Simulation summary

| crystal | symmetry | functional | remark | formation energy [eV per atom] | experimental value |
|---|---|---|---|---|---|
| Cd2HgZn3Se6 | P3m1 | DFT-PBEsol | - | -0.53 | - |
| TaNb4Ge3 (tantalum niobium germanide) | I4/mcm, No. 140 | DFT (r2SCAN) | - | -0.52 | - |
| VSnPtS6 | Cm | rVV10 | - | -0.59 | - |
| Sc4PTeS2 | Imma, No. 74 | SOGGA | doubtful: it includes the strain energy of another functional's geometry | -1.55 | - |
| MnFePdNi | P3m1 | MACE-MPA-0 (machine-learned potential) | - | 0.07 | - |
| In3Ga2As2Sb3 | R3m, No. 160 | r2SCAN+SOC | doubtful: it includes the strain energy of another functional's geometry | -0.28 | - |
| intermetallic TaW5Mo | Fmm2, No. 42 | MACE-MPA-0 (machine-learned potential) | - | -0.03 | - |
| Ag2CdGeTe2S2 | C2, No. 5 | hybrid DFT (HSE06) | - | -0.32 | - |
| intermetallic Co4PtNi | P6/mmm, No. 191 | PET-OMat-S (machine-learned potential) | - | 0.01 | - |
| LaNiSnSi (lanthanum nickel tin silicide) | Cmcm, No. 63 | DFT-PBEsol | - | -0.80 | - |
| YHf2Zr3N6 (yttrium hafnium zirconium nitride) | C2/m, No. 12 | SevenNet-l3i5 (machine-learned potential) | - | -1.73 | - |
| SnN2 (tin nitride) | Pa-3, No. 205 | hybrid DFT (HSE06) | doubtful | 0.49 | - |
| Ga4SnSb2S | Fmm2, No. 42 | hybrid DFT (HSE06) | - | -0.21 | - |
| intermetallic AgIn4 | I4/mmm, No. 139 | WC | - | 0.01 | - |
| intermetallic YZrCo2 | P4/mmm, No. 123 | PET-OMat-S (machine-learned potential) | - | -0.25 | - |
| intermetallic GdPdCd | P-62m, No. 189 | DFT-PBEsol | - | -0.69 | - |
| Sr2GeS4 | Fddd, No. 70 | hybrid DFT (HSE06) | - | -1.51 | - |
| NiHf | P31m | MACE-MPA-0 (machine-learned potential) | - | -0.43 | NiHf (Cmcm): formation enthalpy -96.7 kJ/mol (by direct synthesis calorimetry) |
| InGaS2Se | Cm, No. 8 | DFT (LDA) | doubtful: it includes the strain energy of another functional's geometry | -0.62 | - |
| MoRhP (molybdenum rhodium phosphide) | Pnma, No. 62 | DFT-PBEsol | - | -0.70 | - |
| ordered MgTe0.25S0.75 | Amm2, No. 38 | SOGGA | - | -1.13 | - |
| CdHgZn6Se8 (cadmium mercury zinc selenide) | P-42m, No. 111 | DFT-PBEsol | - | -0.59 | - |
| SrCa3FePtO8 | Amm2, No. 38 | DFT (r2SCAN) | - | -2.31 | - |
| V4Ga3Si5 (vanadium gallium silicide) | P1, No. 1 | mBEEF | doubtful: it includes the strain energy of another functional's geometry | -0.08 | - |